{"compound": "Y2Se3", "space_group": "C2/m", "system": "-3% biaxial strain in the (001) plane", "method": "DFT-HSE06", "theoretical electronic band gap [eV]": 1.8}
{"compound": "C₂H₂O₄", "space_group": "P2₁/c", "method": "r2SCAN+D3(BJ)", "remark": "doubtful", "unit cell dimension c [angstrom]": 5.346, "minimum first-shell coordination distance d_min of O [angstrom]": 1.011, "experiment": "a = 5.327, b = 6.013, c = 5.446 Å (single crystal, 298 K, single-crystal X-ray diffraction, on the paper's own axes)"}
{"compound": "PS₂", "space_group": "C2/m", "method": "MACE-MPA-0+D3(BJ) (machine-learned potential)", "remark": "without LO-TO splitting", "ω_max(Γ) [cm-1]": 448}
{"compound": "Ar", "space_group": "Pm-3n", "system": "under 3 GPa pressure", "method": "rVV10", "mean atomic volume [Å^3/atom]": 28}